ensemble Monte Carlo (on r²SCAN's valleys corrected by HSE06) predicts that rhombohedral Zn3BeS4 in R3m has an electron drift velocity at 100 kV/cm of 1.36 10⁷ cm/s.
r²SCAN gives tetragonal BaMoO4 a lattice thermal conductivity along the a axis at room temperature from the Boltzmann transport equation with r2SCAN of 2.75 W/(m K), a b-axis lattice thermal conductivity at room temperature from the Boltzmann transport equation with r2SCAN of 2.75 W/(m K), a κ_L,c(300 K) from DFT (r2SCAN) + phonon BTE of 2.23 W/(m K), a thermal-conductivity-weighted median phonon mean free path at room temperature from r2SCAN BTE calculations of 15.9 nm, an isotope-pure κ_ph at room temperature, averaged over directions (BTE, r2SCAN) of 2.60 W/(m K) and a proportion of heat-carrying phonon scattering due to four-phonon interactions in an r2SCAN BTE calculation at room temperature of 12.3 %.
r²SCAN gives PrCoBN in P4/nmm a formation enthalpy of -0.94 eV/atom.
HSE predicts that CoSb2-type IrN2 has a κ_ph(300 K) along a from HSE06 Boltzmann transport calculations of 164.02 W/(m K), a bb component of the lattice thermal conductivity tensor at room temperature (BTE with HSE06 force constants) of 199.49 W/(m K), a BTE-predicted c-direction phonon thermal conductivity κ_ph at room temperature in HSE06 of 178.63 W/(m K), a phonon mean free path at 50% cumulative lattice thermal conductivity at room temperature (BTE, HSE06) of 393.4 nm, a mean phonon thermal conductivity κ_ph at room temperature for isotopically pure material (Boltzmann transport, HSE06) of 191.87 W/(m K) and a proportion of heat-carrying phonon scattering due to 4-phonon interactions at room temperature (Peierls-Boltzmann equation, HSE06 hybrid functional) of 1.5 %.
r²SCAN gives tetragonal Cu2AlBSe4 in I-4 (temperature: 900, carriers: electrons, doping: 19) a polar optical phonon (POP) fraction of intrinsic electron scattering at 900 K of 88 %, a Fröhlich scattering rate for electrons in the pristine material at 900 K of 83.7 per ps, an electron deformation potential of 7.0 eV, an optical dielectric constant (AMSET input) of 7.8, a static relative permittivity supplied to AMSET of 9.5 and an effective polar phonon frequency in energy units of 42 meV.
HSE gives monoclinic Cu2CdGeTe3Se in Cm a theoretical minimum direct band gap of 0.71 eV.
In experiments on Li2Te (Fm-3m), the volume is 22.93 Å³/atom (diffraction). r²SCAN gives antifluorite Li2Te in Fm-3m a cell volume per atom of 23.0 Å³ per atom.
r²SCAN+U predicts that orthorhombic RaCu(PO4)F in P2_12_12_1 has a K_0 of 83 GPa.
r²SCAN predicts that a (021)-oriented surface of monoclinic Sc2Rh3Ge5 in C2/c has a surface energy γ of 1.13 J/m^2.
r²SCAN predicts that orthorhombic LiAlS2 in Pna2_1 has a formation enthalpy of -1.48 eV/atom.
r²SCAN gives cubic Dy3SnC in Pm-3m a cell volume per atom of 23.1 Å³ per atom.
r²SCAN+rVV10 predicts that tetragonal KLiS in P4/nmm has a K_0 of 32 GPa.
r²SCAN+rVV10 gives tetragonal CsZn4P3 in P4/mmm a formation enthalpy of -0.42 eV/atom.
r²SCAN predicts that a (010)-oriented surface of triclinic KLi3PbO4 in P-1 has a surface energy γ of 0.54 J/m^2.
r²SCAN predicts that K2NiF4-type Ba2ZrO4 has a K_0 of 116 GPa.
r²SCAN gives a (110)-oriented surface of tetragonal Ta2Be in I4/mcm a surface energy γ of 3.15 J/m^2.
r²SCAN predicts that tetragonal SrLa8Co4 in I4/m has a K_0 of 29 GPa.
r²SCAN, with HSE06's ε∞ predicts that monoclinic RbO3 in P2_1/c has a static dielectric constant ε_0 of 5.3.
r²SCAN predicts that cubic Y2AuAl in Fm-3m has a net magnetic moment μ of 0.00 Bohr magnetons per atom.
r²SCAN gives monoclinic Cu2ZnGeSe2S2 in C2 a max. principal κ_L (300 K, BTE, r2SCAN) of 6.57 W/(m K).
r²SCAN gives rhombohedral K3Au3Sb2 in R-3m a formation enthalpy of -0.55 eV/atom.
r²SCAN+rVV10 gives tetragonal Ba2OTe in P4/nmm a formation enthalpy of -2.52 eV/atom.
perturbation theory (r²SCAN) gives orthorhombic Li2GeS3 in Cmc2_1 an optical dielectric constant (AMSET input) of 4.4.
r²SCAN+DMFT at 600 K with J = 0.88 eV and a fixed double counting predicts that cubic Co2CrGa in Fm-3m (j: 0.88, double counting: fixed, bands: r2scan, kelvin: 600) has a sensitivity of the electrical resistivity to a factor-of-ten decrease in the assumed scattering rate of 3 %, a DMFT-calculated S²/ρ in the PM phase at 600 K of 1.9 μW/(cm K²) and a paramagnetic DMFT electronic thermal conductivity at 600 K of 7.2 W/(m K).
In experiments on Fe (bcc, Im-3m), the mean surface energy is 2.1 J/m². r²SCAN gives the (111) surface of bcc Fe in Im-3m a surface energy γ of 2.76 J/m^2.
AMSET without the carriers' screening of phonons (r²SCAN's bands fitted to HSE06's, with spin-orbit coupling) predicts that tetragonal Cu2GaBS4 in I-4 (temperature: 600, bands: hse06, carriers: holes, doping: 19) has a hole mobility at 600 K (AMSET) of 15 cm²/Vs, an AMSET hole mobility along the second-best axis at 600 K of 14 cm²/Vs, a ratio of POP to total scattering rate for holes in the pristine crystal at T = 600 K of 96 %, a Fröhlich scattering rate for holes in the pristine material at 600 K of 99.3 per ps, a hole drift mobility μ computed using AMSET at a carrier density of 10¹⁹ cm⁻³ and 600 K of 10 cm²/Vs and an AMSET electrical conductivity at 600 K for a hole concentration of 10¹⁹ cm⁻³ of 16 S/cm.
r²SCAN gives rhombohedral Tm2MgC in R-3m a modulus of elasticity in shear of 37 GPa and an E-modulus of 92 GPa.
r²SCAN+DMFT at 600 K with a fixed double counting, paramagnetic, with an assumed rate for phonons predicts that orthorhombic Co2Ge in Pnma (remark: with mostly assumed scattering) has an electrical resistivity at 600 K from dynamical mean-field theory of 106 uOhm cm.
r²SCAN predicts that orthorhombic Ca2SiO4 in Imma has a max. principal κ_L (300 K, BTE, r2SCAN) of 7.83 W/(m K) and a r2SCAN gain in phonon thermal conductivity at room temperature with all elements monoisotopic of 0.6 %.
r²SCAN predicts that the (100) surface of CaMn2O4 in Pbcm has a surface energy γ of 0.83 J/m^2.
Measurements on Cu3AsS4 (I-42m) find a density of 4.4 g/cm³ (luzonite). r²SCAN+rVV10 predicts that luzonite Cu3AsS4 has a mass density of 4.57 g/cc, an energy relative to the most stable decomposition products of 24 meV per atom and a cohesive energy E_c of 3.75 eV/atom.
the Bethe-Salpeter equation (on r²SCAN's bands) predicts that monoclinic CaGa2O4 in P2_1 (gap: G0W0) has a Bethe-Salpeter binding energy E_b of the first singlet exciton of 0.478 eV, a splitting between the lowest singlet and the lowest bright exciton of 0.000 meV, an offset above S_1 of the lowest singlet exciton that is not optically dark of 0.000 meV, a first bright exciton's total oscillator strength of 0.63 per nm³, a first bright exciton's oscillator strength in its most strongly absorbed polarisation of 1.9 per nm³ and an exciton singlet–triplet splitting of 97.1 meV.